Sc₄InN₅ (scandium indium nitride) (space group #12) was studied in GGA-PBEsol, where its lattice constant a equals 10.55 Å, its lattice constant b equals 3.197 Å and its lattice constant c equals 7.801 Å.
Within PET-OMAD-S (machine-learned potential), Cd₃ZnMg₂SSe₅ (space group #156) is found to have a volume of 26 Å³ per atom.
The neutral arsenic vacancy (VAs) (site 1 of 3) in trimagnesium diarsenide (space group #137) (supercell of 40 atoms, under magnesium-rich conditions) was studied in rSCAN (remark: doubtful: it includes the strain energy of another functional's geometry), where its defect formation energy equals 2.2 eV.
TaVO5 (space group P2/m) was studied in r²SCAN, where its volume equals 15 Å³ per atom. In the lab, TaVO5 (Pnma) shows a volume of 16.19 Å³/atom (diffraction).
Within GGA-PBEsol, a neutral copper interstitial (Cuᵢ) in H₆AlO₄Cl (space group #15) (cell size N_atoms = 48) is found to have a largest shift of a host atom of 0.575 Å.
The (110) surface of germanium (space group #206) (H-terminated 7.3 Å slab) was studied in MACE-MPA-0 (machine-learned potential), where its surface energy relative to the bulk and H2 molecules equals 0.232 J/m².
Within GGA-PBE, the (100) surface of YSc₂In₂N₅ (yttrium scandium indium nitride) (space group #12) (9.5 Å thick film) is found to have a mean distance to the nearest neighbour of 2.198 Å, a distance between the film's outermost nuclei of 8.166 Å and a shortest distance between two atoms of 2.031 Å.
Within DFT-LDA, In2CuIrSn2 (space group R-3m) is found to have a volume of 21 Å³ per atom.
Within MACE-MPA-0 (machine-learned potential), W₂VSiGe₅ (space group #8) is found to have an energy of formation of -0.1 eV per atom.
Within SevenNet-0 (machine-learned potential), Ag₄Li₄S₃O (space group #44) (remark: doubtful: the cell and its end members may not have kept one structure) is found to have an energy of mixing from LiAgO and LiAgS in the I4/mmm structure of 47.00 meV/atom.
The (0001) surface of α-rhombohedral elemental boron (12.5 Å thick film) was studied in GGA-PBE (remark: doubtful: it includes the strain energy of another functional's geometry), where its surface energy equals 3.5 J/m².
ScInGa2O6 (space group R3) was studied in GGA-PBE, where its energy of formation equals -2.1 eV per atom.
The (100) surface of NiPtGeSi (space group #4) (4.9 Å thick film) was studied in GGA-PBE, where its work function equals 4.7 eV.
Fe₂PtPd intermetallic (space group #47) was studied in GGA-PBEsol, where its net moment equals 1.6 μB per atom.
Y₄P₂S₃ (space group #215) was studied in PET-MAD-S 1.6 (machine-learned potential), where its volume equals 30 Å³ per atom.
In₃Se₂S (space group #8) was studied in PBE+D3(BJ), where its hole mass (harmonic mean over directions) equals 0.152 m_e.
A nanosheet of GeIBr was studied in GGA-PBE, where its calculated band gap equals 2.0 eV.
Within optB88-vdW, PtHfSe₂Te₂ (space group #156) is found to have a density of states within about 0.4 eV of the Fermi level of 0.172 states/eV per atom.
Ge₂Sb₄Se₃Te₅ (space group #8) was studied in HSE06@PBE, where its calculated band gap equals 0.7 eV.
Within HSE06@PBE, Al₂AsSb (space group #115) is found to have a calculated widest gap near the Fermi level of 1.295 eV and a calculated gap between filled and empty levels of 1.295 eV.
A neutral Se-on-S antisite in MoSSe (space group P-6m2) (under +2% of biaxial strain in the (0001) plane, 24-atom cell, from the pure elements) was studied in rev-vdW-DF2, where its defect formation energy equals 0.4 eV.
GeSb₂Se₂Te₂ (space group #160) was studied in r²SCAN (remark: doubtful: it includes the strain energy of another functional's geometry), where its energy of formation equals -0.1 eV per atom.
The (010) surface of Pt₂GeSi (space group #26) (18.0 Å thick film) was studied in GGA-PBEsol, where its surface energy equals 1.9 J/m².
Within GGA-PBEsol, a germanium substitutional (GeSi) in hexagonal diamond elemental silicon (space group #194) (-1.5% biaxial strain in the (0001) plane, 1/36 doping) is found to have a lattice constant a of 3.769 Å, a lattice constant c of 6.372 Å, a mean distance from the doped site to its 4 nearest neighbours of 2.368 Å and a change in volume per atom of 0.134 %.
Within r2SCAN+D3(BJ)-ATM, the neutral oxygen self-interstitial (Oᵢ) in BaSrHf₂O₆ (barium strontium hafnium oxide) (space group #65) (cell size N_atoms = 30) is found to have a net spin moment of the cell of 2 μB and a largest spin moment on one atom of 1.189 μB.
Within GGA-PBEsol, Zn substituting for Ga in Be4ReGa (space group F-43m) (1 in 4) is found to have a substitution energy of 0.3 eV.
Hg₂Cd₄S₃Se₃ (space group #156) was studied in GGA-PBE, where its energy of formation equals -0.5 eV per atom.
Within r2SCAN+rVV10, Li2NbBiO6 (space group R3) is found to have a bulk modulus of 79 GPa.
Within EAM (force field), the (110) surface of Fe₂CoPd intermetallic (space group #123) (5.7 Å thick film) is found to have a surface energy of 1.7 J/m².
Ti₂ZrHfGe₄Si₄ (space group #21) was studied in DFT-LDA, where its density of states within about 0.4 eV of the Fermi level equals 0.367 states/eV per atom.
Within SevenNet-l3i5 (machine-learned potential), the (100) surface of rutile titanium(IV) oxide (space group #136) (11.5 Å thick film) is found to have a surface energy of 0.7 J/m². In experiments on TiO2 (rutile, P42/mnm), the mean surface energy is 2.2 J/m² (calorimetry).
Within AM05, germanium on the gallium site (GeGa) (site 1 of 2) in InGa₂Al₃N₆ (indium gallium aluminum nitride) (space group #156) (1-in-6 replacement) (remark: doubtful: it includes the strain energy of another functional's geometry) is found to have a substitution energy of 1.9 eV.